First-principles data

Task: estimate the GGA-PBEsol result for zincochromite (ZnCr$_2$O$_4$).
Answer: bulk modulus 196 GPa
Experiment gives it a bulk modulus of 183.1 GPa (spinel).

Task: estimate the revPBE, Reuss's bound, as under hydrostatic pressure result for argutite (GeO$_2$).
Answer: bulk modulus 177 GPa
Experimentally, GeO2 (P42/mnm) has a bulk modulus of 258 GPa (rutile, K' fixed at 7).

Task: estimate the optB86b-vdW result for AlB2-type ScB$_2$ [P6/mmm].
Answer: bulk modulus 195 GPa
Experimentally, it has a bulk modulus of 196 GPa (powder, high-pressure X-ray diffraction).

Q: What does HSEsol give for rutile SnO$_2$ [P4$_2$/mnm]?
A: The bulk modulus is 224 GPa.
When it is measured, the bulk modulus is 212.3 GPa (adiabatic).

Task: estimate the RPBE result for ZnAl$_2$O$_4$ spinel [Fd$\bar{3}$m].
Answer: bulk modulus 176 GPa
In experiments on it, the bulk modulus is 201.7 GPa (normal spinel, high-pressure powder X-ray diffraction).

Task: estimate the MS2, Reuss's bound, as under hydrostatic pressure result for orthorhombic Bi$_2$S$_3$.
Answer: bulk modulus 27 GPa
In the lab, it shows a bulk modulus of 36.6 GPa.

Q: What does HSE06+D3 give for cubic perovskite KMnF$_3$ [Pm$\bar{3}$m]?
A: The bulk modulus is 70 GPa.
In experiments on it, the bulk modulus is 64.9 GPa (adiabatic).

Q: What does B3LYP, Reuss's bound, as under hydrostatic pressure give for CeVO4 [I41/amd]?
A: The bulk modulus is 107 GPa.
Measurements on it find a bulk modulus of 125 GPa (zircon, powder, 300 K, high-pressure synchrotron XRD).

Q: What does GGA-PBE give for Au [Fm$\bar{3}$m]?
A: The bulk modulus is 140 GPa.
In experiments on it, the bulk modulus is 165 GPa (typical value).

Q: What does PET-MAD, Reuss's bound at 300 K, on a structure that the potential relaxed and DFT didn't give for InVO$_4$ [Cmcm]?
A: The bulk modulus is 80 GPa.
In experiments on it, the bulk modulus is 69 GPa (powder, synchrotron X-ray diffraction in a diamond-anvil cell).

Q: What does r2SCAN0 give for CsCl-type CsI [Pm$\bar{3}$m]?
A: The bulk modulus is 12 GPa.
In experiments on it, the bulk modulus is 11.9 GPa (B2 (CsCl-type)).

Task: estimate the B3LYP result for huntite-type GdFe$_3$(BO$_3$)$_4$.
Answer: bulk modulus 172 GPa

Task: estimate the HSE result for alpha-Al$_2$O$_3$.
Answer: bulk modulus 258 GPa
Experimentally, Al2O3 (R-3c) has a bulk modulus of 253 GPa (trigonal).

Q: What does vdW-DF3-opt2 give for rocksalt LaS?
A: The bulk modulus is 87 GPa.
As measured, it has a bulk modulus of 89 GPa (powder, synchrotron X-ray diffraction in a diamond anvil cell).

Task: estimate the RPA result for face-centered cubic Ag (on the r2SCAN structure).
Answer: bulk modulus 111 GPa
Experimentally, it has a bulk modulus of 103.8 GPa (300 K, adiabatic).

Q: What does BLYP give for CuCrO2 [R-3m]?
A: The bulk modulus is 142 GPa.
Experimentally, it has a bulk modulus of 156 GPa (delafossite, rhombohedral, powder, high-pressure XRD).

Q: What does SCAN give for hcp Mg [P63/mmc]?
A: The bulk modulus is 39 GPa.
In the lab, it shows a bulk modulus of 35.5 GPa.

Q: What does r²SCAN give for NaCl-type SnTe?
A: The bulk modulus is 44 GPa.
Measurements on it find a bulk modulus of 43.3 GPa (cubic, single crystal, 250 K, from single-crystal elastic constants).

Task: estimate the GGA-PBE result for Mn$_5$Si$_3$O$_{12}$ garnet.
Answer: bulk modulus 132 GPa
As measured, it has a bulk modulus of 151.6 GPa (garnet (blythite), isothermal, high-pressure X-ray diffraction).

Q: What does r2SCAN+rVV10 give for AlB2-type TaB2 [P6/mmm]?
A: The bulk modulus is 321 GPa.
Measurements on it find a bulk modulus of 336.3 GPa (AlB2-type hexagonal, powder, equation of state from high-pressure X-ray diffraction).

Task: estimate the r2SCAN0 result for Ca2CuO3 [Immm].
Answer: bulk modulus 131 GPa

Q: What does B3LYP give for D88 Ti$_5$Si$_3$?
A: The bulk modulus is 143 GPa.
Measurements on it find a bulk modulus of 140 GPa (single crystal, Hill average of elastic constants measured by resonance).

Task: estimate the r2SCAN0 result for AuIn$_2$ [Fm$\bar{3}$m].
Answer: bulk modulus 74 GPa

Task: estimate the OFR2 result for Hf$_2$SnC MAX phase.
Answer: bulk modulus 151 GPa
Experimentally, it has a bulk modulus of 169 GPa (MAX phase).

Task: estimate the r2SCAN+D3 result for matlockite-type BaClF [P4/nmm].
Answer: bulk modulus 49 GPa
Experimentally, it has a bulk modulus of 45 GPa (powder, high-pressure X-ray diffraction).

Task: estimate the r2SCAN+D4 result for layered LiCoO2.
Answer: bulk modulus 167 GPa
Experiment gives it a bulk modulus of 149 GPa (powder, high-pressure X-ray diffraction).

Q: What does r2SCAN0 give for chalcopyrite CuGaTe$_2$ [I$\bar{4}$2d]?
A: The bulk modulus is 56 GPa.
In experiments on it, the bulk modulus is 44 GPa (chalcopyrite).

Q: What does revPBE+D3, Reuss's bound, as under hydrostatic pressure give for sylvanite (AgAuTe$_4$)?
A: The bulk modulus is 29 GPa.
As measured, AgAuTe4 (P2/c) has a bulk modulus of 41.1 GPa (low-pressure monoclinic P2/c, single crystal, 300 K, high-pressure XRD).

Q: What does BEEF-vdW give for dolomite CaMg(CO$_3$)$_2$?
A: The bulk modulus is 84 GPa.
Experiment gives it a bulk modulus of 94.3 GPa (dolomite, 298 K).

Task: estimate the HSE06+D3 result for Re$_2$P [Pnma].
Answer: bulk modulus 368 GPa
Measurements on Re2P (Pnma) find a bulk modulus of 304 GPa (powder).

Q: What does BLYP give for theta-CuAl$_2$?
A: The bulk modulus is 80 GPa.
In experiments on it, the bulk modulus is 117 GPa (powder, equation of state fit).

Task: estimate the vdW-DF-cx result for Be$_4$Si$_2$O$_7$(OH)$_2$ [Cmc2$_1$].
Answer: bulk modulus 67 GPa
Experiment gives it a bulk modulus of 70 GPa (bertrandite, single crystal, isothermal, static compression).